First-principles data

Crystal & Space group & Case & Theory & Cell volume per atom [Å3/atom] & experimental value \\
\hline
Sr7CaMn4Ge8O4S24 & Cm & - & r2SCAN & 23.4 & - \\
La2MgRhO6 & P21/c & - & r2SCAN & 12.3 & volume 12.37 Å³/atom (diffraction) \\
hexagonal ScNiSn & P$\bar{6}$2m, no. 189 & - & r2SCAN+rVV10 & 17.4 & ScNiSn (Pnma): volume 18.03 Å³/atom (diffraction) \\
tetragonal HfCuGe$_2$ & P4/nmm, no. 129 & - & r2SCAN & 16.1 & - \\
tetragonal BaAgInSn$_2$ & I4mm, no. 107 & - & r2SCAN & 28.7 & - \\
orthorhombic Rb$_2$MgH$_4$ & Pnma, no. 62 & - & r2SCAN & 20.4 & - \\
Ga7AlO12 & P-1 & - & HSE06 & 10.4 & - \\
cubic lutetium pyrogermanate & - & - & r2SCAN+rVV10 & 10.7 & Lu2Ge2O7 (P41212): volume 12.43 Å³/atom (diffraction) \\
Ba3Sc2O5F2 & I4/mmm & - & r2SCAN & 15.9 & - \\
rhombohedral Sr$_2$Ca(PO$_4$)$_2$ & R$\bar{3}$m, no. 166 & - & r2SCAN & 12.4 & - \\
Ba2Ta15O32 & R-3 & - & r2SCAN & 12.8 & volume 12.61 Å³/atom (diffraction) \\
rhombohedral bismuth triselenide & - & - & r2SCAN & 30.3 & volume 28.38 Å³/atom (diffraction) \\
cubic BiPdTe & P2$_1$3, no. 198 & - & r2SCAN+rVV10 & 25.0 & - \\
tetragonal PbYO & P4/nmm, no. 129 & - & r2SCAN & 21.0 & - \\
rhombohedral thorium nitride fluoride (ThNF) & R$\bar{3}$m, no. 166 & - & optB86b-vdW & 15.7 & - \\
trigonal Hf$_{36}$F & P$\bar{3}$m1, no. 164 & non-spin-polarized & r2SCAN & 21.9 & - \\
monoclinic AgMgGaSe$_3$ & Cm, no. 8 & - & HSE06 & 25.6 & - \\
AuBe5-type ZrNi$_5$ & F$\bar{4}$3m, no. 216 & - & r2SCAN & 12.2 & - \\
Ba8PtTi7O24 & P3m1 & no spin & r2SCAN & 13.3 & - \\
AlB2-type vanadium diboride & - & - & PBEsol & 7.7 & volume 7.93 Å³/atom (295 K, diffraction) \\
cubic LiPdAl$_2$ & Fm$\bar{3}$m, no. 225 & - & PBEsol & 13.8 & volume 13.81 Å³/atom (diffraction) \\
trigonal Ta$_4$Nb$_4$C$_3$ & P3m1, no. 156 & non-spin-polarized & r2SCAN & 15.0 & - \\
orthorhombic Sc$_3$As$_2$S & Immm, no. 71 & - & PBEsol & 18.9 & - \\
tetragonal Ti$_3$Si$_2$ & P4/mbm, no. 127 & - & r2SCAN+rVV10 & 15.1 & - \\
orthorhombic stannic oxide (SnO$_2$) & Pbcn, no. 60 & - & HSE06 & 11.9 & SnO2 (P42/mnm): volume 11.91 Å³/atom (diffraction) \\
orthorhombic cadmium metaniobate (CdNb$_2$O$_6$) & Pbcn, no. 60 & - & r2SCAN+rVV10 & 12.3 & - \\
triclinic magnesium molybdate (MgMoO$_4$) & P$\bar{1}$, no. 2 & - & HSE06 & 10.9 & MgMoO4 (C2/m): volume 13.23 Å³/atom (293 K, diffraction) \\
orthorhombic KCuMg$_{28}$Al$_2$O$_{32}$ & Cmmm, no. 65 & non-spin-polarized & r2SCANh & 9.4 & - \\
tetragonal Na$_2$Ga$_7$Ge & P$\bar{4}$m2, no. 115 & - & r2SCAN+rVV10 & 19.7 & - \\
Ba17SrCa9O27 & P3m1 & - & PBE0 & 18.4 & - \\
LiAg3Mn2O6 & C2/m & - & r2SCAN+U & 11.4 & - \\
HgMoN2 & P63/mmc, hexagonal & - & r2SCAN+rVV10 & 12.5 & - \\